Computed values

| formula | space group | system | functional | remark | result | measured |
|---|---|---|---|---|---|---|
| stishovite (SiO2) | P42/mnm, #136 | (110) face, 12.0 Å thick layer | MACE-MPA-0+D3(BJ) (machine-learned potential) | - | surface energy 1.44 J/m² | SiO2 (phase not stated): mean surface energy 0.287 J/m² |
| ordered In0.5Al0.5N | P3m1, #156 | carbon-for-nitrogen substitution (next to 1 Al and 3 In), x_C = 5.56% | DFT-r2SCAN | - | calculated widest gap near the Fermi level 0.817 eV; calculated gap between filled and empty levels 0.000 eV | In0.5Al0.5N (alloy, wurtzite, P63mc): optical gap 2.56 eV (film, sputtered on sapphire, degenerate n-type 10^20-10^21 cm-3, Burstein-Moss shifted) |
| InGaO3 (indium gallium oxide) | R32, #155 | lead-for-gallium substitution, 1 in every 8 substituted | DFT-PBEsol | - | calculated widest gap near the Fermi level 0.901 eV; calculated gap between filled and empty levels 0.000 eV | undoped InGaO3 (β-Ga2O3 type, C2/m): band gap 3.3 eV (approximate) |
| NaAg2Cu3Cl6 (sodium silver copper chloride) | P31m, #157 | - | DFT-PBEsol | - | hole mass (harmonic mean over directions) 0.929 m_e; energy of mixing from AgCuCl2 and NaCuCl2 in the P3m1 structure -5.996 meV/atom | - |
| CoAlO3 | R-3 | Ga substituting for Al, 1 in 8 | DFT-PBEsol | - | lattice constant a 4.800 Å; lattice constant c 12.89 Å; mean distance from the doped site to its 6 nearest neighbours 1.981 Å; change in volume per atom 0.813 % | - |
| FeCo2NiB2 (iron cobalt nickel boride) | Fmm2, #42 | (110) face, 5.4 Å thick layer | DFT-PBEsol | - | surface energy 2.84 J/m² | - |
| NiCo2S4 (nickel cobalt sulfide) | I41/amd, #141 | neutral sulfur-on-cobalt antisite, 28-atom host supercell, chemical potentials taken from the elemental phases | DFT (LDA) | doubtful: it includes the strain energy of another functional's geometry | formation energy 2.21 eV | - |
| ordered In0.5Ga0.5Se | R3m, #160 | two-dimensional (2D) nanosheet, 1L nanosheet | PET-OMAD-S+D3(BJ) (machine-learned potential) | - | formation energy -0.35 eV per atom | - |
| delta-Al3Ni2 | P-3m1, #164 | (10-10) face, 10.5 Å thick layer | DFT-PBE | - | density of states within about 0.2 eV of the Fermi level 0.431 states/eV per atom | - |
| ordered Ta0.5Nb0.5Fe2Al | R-3m, #166 | (11-20) face, 10.4 Å thick layer | DFT-PBEsol | doubtful: it includes the strain energy of another functional's geometry | surface energy 3.01 J/m² | - |
| B3N2P | P3m1, #156 | neutral boron-site vacancy (next to 4 N), 24-atom host supercell, chemical potentials taken from the elemental phases | DFT-PBE | doubtful: it includes the strain energy of another functional's geometry | formation energy 2.90 eV | - |
| Mg3CuO4 (magnesium copper oxide) | Pm-3m, #221 | neutral oxygen-site vacancy (next to 6 Mg), simulation box of 32 atoms | SCAN | - | density of states within about 0.4 eV of the Fermi level 0.261 states/eV per atom | - |
| RhAl3 | P4/mmm | - | DFT-PBE | - | density of states within about 0.4 eV of the Fermi level 0.402 states/eV per atom | - |
| Co-Ni-Cu-Pd compound Co2Ni2CuPd3 | Pmm2, #25 | - | DFT-PBE | - | volume 12.8 Å³ per atom | - |
| WTiSe4 (tungsten titanium selenide) | Pmma, #51 | - | PET-MAD-S 1.6 (machine-learned potential) | doubtful: it includes the strain energy of another functional's geometry | formation energy -0.85 eV per atom | - |
| BiSeI | Pnma, #62 | (010) face, 8.5 Å thick layer | DFT-r2SCAN | - | calculated band gap 2.21 eV | bulk BiSeI (Pnma): band gap 1.29 eV (powder, diffuse reflectance) |
| ordered Hf0.25Zr0.75O2 | Amm2, #38 | neutral oxygen-site vacancy (site 5 of 6), simulation box of 24 atoms | HSE06@PBE | - | calculated widest gap near the Fermi level 3.742 eV; calculated gap between filled and empty levels 2.127 eV | - |
| ordered In0.5Ga0.5P0.5Sb0.5 | R3m, #160 | (11-20) face, 4.2 Å thick layer | PBE+D3(BJ) | - | calculated smallest direct gap 1.618 eV | - |
| Au-Ag compound AuAg | R-3m, #166 | (11-20) face, 5.9 Å thick layer | DFT-PBE | - | work function 4.52 eV | - |
| ordered Na0.75Li0.25Br0.25Cl0.75 | R3m, #160 | - | PET-OMat-S (machine-learned potential) | - | formation energy -1.83 eV per atom | - |
| B2 ScRu | Pm-3m | (110) surface, 18.2 Å film | DFT-PBE | - | work function 4.09 eV | - |
| BaAgNiP2 | I-4m2 | - | MACE-MPA-0 (machine-learned potential) | doubtful: it relaxed to a cell whose proportions differ from the given one's by over 8% | lowest optical phonon at the zone centre (negative if imaginary) 55.79 cm⁻¹ | - |
| rutile-type ZrO2 | P42/mnm | (001) surface, 4.8 Å film | SevenNet-l3i5+D3(BJ) (machine-learned potential) | - | surface energy 2.30 J/m² | ZrO2 (monoclinic, P21/c): mean surface energy 1.9 J/m² (surface enthalpy, derived from experimental data) |
| NbW2Mo2C5 (niobium tungsten molybdenum carbide) | P3m1, #156 | manganese-for-tungsten substitution (site 2 of 2), 1 in every 8 substituted | DFT-r2SCAN | - | density of states within about 0.4 eV of the Fermi level 0.282 states/eV per atom | - |